| Formula | Symmetry | Case | Theory | Remark | Result | experiment |
|---|---|---|---|---|---|---|
| AlAsSSi | - | sheet | r²SCAN+D3(BJ)-ATM | - | calculated width of the largest electronic gap close to E_F 2.082 eV; calculated energy of the lowest unoccupied state relative to the highest occupied state 2.082 eV | - |
| calcium orthogermanate (Ca₂GeO₄) | #70 | - | r2SCAN meta-GGA | - | volume 13.9 Å3/atom | Ca2GeO4 (Pnma): volume 14.46 Å³/atom (295 K, diffraction) |
| (010) AsGaIn₄P₄ surface | #44 | thickness t = 4.1 Å | AM05 | doubtful: it includes the strain energy of another functional's geometry | γ_surf 0.50 J/m^2 | - |
| (101̄0) intermetallic ScNiAl surface | #189 | thickness t = 5.9 Å | HSE06 hybrid DFT | - | calculated energy gap 0.00 eV | - |
| IrGe₄ (iridium germanide) | #152 | Ir-site Sb (Sb_Ir), 1-in-6 replacement | r²SCAN+SOC | - | N(E) within ~0.4 eV of E_F 0.279 states/eV per atom | - |
| Cs4BeP2 | R-3m | (11-20) surface, 12.0 Å film | r2SCAN meta-GGA | - | IP 2.13 eV | - |
| CoVS₃ (cobalt vanadium sulfide) | #11 | (100) face, thickness t = 17.5 Å | r²SCAN+rVV10 | - | γ_surf 1.16 J/m^2 | - |
| strontium monofluorophosphate (SrPO₃F) | #14 | (001) face, thickness t = 6.9 Å | HSE06 hybrid DFT | - | IP 7.98 eV | - |
| Ti₂FeCoSb₂ (titanium iron cobalt antimonide) | #160 | - | r2SCAN meta-GGA | doubtful | volume 17.3 Å3/atom | - |
| AgCu₂SSe₃Ta | #8 | - | BEEF-vdW | - | volume 25.8 Å3/atom | - |
| (100) intermetallic YScAg₄ surface | #65 | thickness t = 7.6 Å | r²SCAN+rVV10 | - | γ_surf 1.30 J/m^2 | - |
| Cs₄CuO₂RbSe | #123 | O-site N (N_O), 1-in-8 replacement | r2SCAN meta-GGA | - | total spin magnetic moment of the cell 1 μ_B; maximum site-projected spin moment 0.500 μ_B | - |
| (001) intermetallic Nb₄Au surface | #12 | thickness t = 5.4 Å | r²SCAN+rVV10 | - | N(E) within ~0.2 eV of E_F 1.042 states/eV per atom | - |
| Cs2PdH6 | Fm-3m | - | HSE06 hybrid DFT | - | calculated density 3.399 g cm⁻³; nearest-neighbor distance averaged over all atoms 1.988 angstrom; length of lattice vector a 9.042 angstrom; average distance between Cs and its 12 nearest neighbours 3.259 angstrom | - |
| A15 V3Ge | Pm-3n | As substituting for Ge, 1 in 8 | DFT-LDA | - | N(E) within ~0.4 eV of E_F 1.269 states/eV per atom | - |
| TiSi4C5 | Imm2 | N substituting for C (next to 4 Si), 1 in 25 | PET-MAD-S 1.6+D3(BJ) (machine-learned potential) | - | substitutional energy -1.61 eV | - |
| intermetallic HfZrBi | #62 | - | SevenNet-l3i5 (machine-learned potential) | - | E_f -0.22 eV per atom | - |
| Mg₅Sb (magnesium antimonide) | #65 | (100) face, thickness t = 6.6 Å | BEEF-vdW | - | N(E) within ~0.2 eV of E_F 0.445 states/eV per atom | - |
| (110) intermetallic Ta₃W₄Mo surface | #123 | thickness t = 11.3 Å | r²SCAN+SOC | - | WF 4.79 eV | - |
| Pb₈S₆SeTe | #10 | Pb-site Bi (Bi_Pb) (site 3 of 4), 1-in-16 replacement | MACE-MPA-0 (machine-learned potential) | - | substitutional energy 0.57 eV | - |
| (100) intermetallic AuCu₂NiSn₂ surface | #12 | thickness t = 13.0 Å | HSE03 | - | WF 4.52 eV | - |
| ScPd7As2 | I4/mmm | - | DFT (PBEsol) | without LO-TO splitting | highest phonon wavenumber at q = 0 (without LO–TO splitting) 239 1/cm | - |
| (110) intermetallic MnCo₄Pd surface | #10 | thickness t = 4.4 Å | HSE06 hybrid DFT | doubtful: it includes the strain energy of another functional's geometry | γ_surf 1.45 J/m^2 | - |
| intermetallic LaYAl₂ | #225 | Al-site Zn (Zn_Al), 1-in-16 replacement | r²SCAN+rVV10 | - | substitutional energy 0.08 eV | - |
| Hf3Ta2S3Se7 | P3m1 | Cl substituting for Se (site 4 of 7), 1 in 21 | HSE06+D3(BJ) | - | N(E) within ~0.4 eV of E_F 0.289 states/eV per atom | - |
| (101̄0) intermetallic Zr₂Ni₄ZnAl surface | #164 | thickness t = 14.1 Å | DFT (PBEsol) | - | γ_surf 2.52 J/m^2 | - |
| AsIn₂Sb | #8 | In-site Mg (Mg_In) (site 6 of 8), 1-in-24 replacement | DFT (PBEsol) | - | calculated energy of the lowest unoccupied state relative to the highest occupied state 0.000 eV | - |
| Ag₂O₄SiZn | #7 | Zn-site Au (Au_Zn), 1-in-4 replacement | HSE06 hybrid DFT | doubtful: a label or description may not fit the structure that was computed | ⟨d⟩ from the doped site to its 4 NNs 2.232 angstrom | - |
| intermetallic Ca₂In₃ | #43 | In-site Mg (Mg_In) (site 1 of 2), 1-in-18 replacement | DFT (PBEsol) | - | N(E) within ~0.4 eV of E_F 0.527 states/eV per atom | - |
| Sn4Ge3Si5 | Pm | Bi substituting for Sn (next to 2 Si and 2 Sn), 1 in 8 | r2SCAN meta-GGA | - | length of lattice vector a 7.249 angstrom; b lattice parameter 4.159 angstrom; unit-cell parameter c 10.22 angstrom; ⟨d⟩ from the doped site to its 4 NNs 2.764 angstrom; volume change per atom 1.172 % | - |
| GeSiSn₂ | #186 | neutral Si antisite on the Sn site (Si_Sn) (next to 1 Si and 3 Sn), 32-atom host supercell | DFT-LDA | - | N(E) within ~0.4 eV of E_F 0.229 states/eV per atom | - |
| Mn₂GaGe (manganese gallium germanide) | #107 | (110) face, thickness t = 7.7 Å | SCAN+rVV10 | - | N(E) within ~0.2 eV of E_F 0.471 states/eV per atom; spin polarisation near the Fermi level -21.05 %; maximum site-projected spin moment 3.945 μ_B | - |